{"compound": "CuMo9Ti2", "space_group": "C2/m", "system": "under +2.25% shear between [100] and [001]", "method": "DFT (PBEsol)", "mean distance to the nearest neighbour [Å]": 2.651, "shortest distance from Ti to its first shell of neighbours [Å]": 2.639, "longest distance from Ti to its first shell of neighbours [Å]": 3.197}
{"compound": "cesium tellurium iodide (Cs2TeI6)", "space_group": "Fm-3m", "system": "under +1.2% shear between [110] and [001]", "method": "PBE0@PBE", "calculated smallest direct gap [eV]": 2.784}
{"compound": "Cs2LiSbI6", "space_group": "Fm-3m", "system": "+0.75% biaxial strain in the (001) plane", "method": "DFT (PBEsol)", "mean electron effective mass [electron masses]": 0.33}
{"compound": "ordered K0.5Na0.5H2N", "space_group": "Pm", "system": "at 4.5 GPa", "method": "DFT (PBE)", "remark": "doubtful", "hole mass (harmonic mean over directions) [m_e]": 1.117}
{"compound": "C2TaV", "space_group": "P-6m2", "method": "rSCAN", "density of states within about 0.2 eV of the Fermi level [states/eV per atom]": 0.548, "mean Fermi velocity [10⁵ m/s]": 4.623}
{"compound": "ScSe2Tl", "space_group": "R-3m", "system": "under uniaxial strain of -2.4% in the [0001] direction", "method": "DFT (PBEsol)", "lattice constant a [Å]": 3.931, "lattice constant c [Å]": 22.21, "density [g/cm³]": 6.824, "mean distance to the nearest neighbour [Å]": 2.825, "shortest distance from Tl to its first shell of neighbours [Å]": 3.179, "longest distance from Tl to its first shell of neighbours [Å]": 3.179, "measured": "unstrained ScSe2Tl (R-3m): a = 3.937, c = 23.194 Å (powder)"}
{"compound": "rock-salt NaF", "space_group": "Fm-3m", "method": "DFT (PBEsol)", "mean electronic relative permittivity": 1.883, "long-wavelength refractive index (mean over directions)": 1.372, "birefringence (extraordinary less ordinary index)": 0.000, "measured": "electronic permittivity = 1.7 (from n squared), refractive index = 1.325 (NaCl structure, at 589 nm, 298 K)"}
{"compound": "C6GeSi5", "space_group": "P3m1", "system": "under uniaxial strain of +3% in the [11-20] direction", "method": "GFN1-xTB (tight binding)", "mean electron effective mass [electron masses]": 0.67}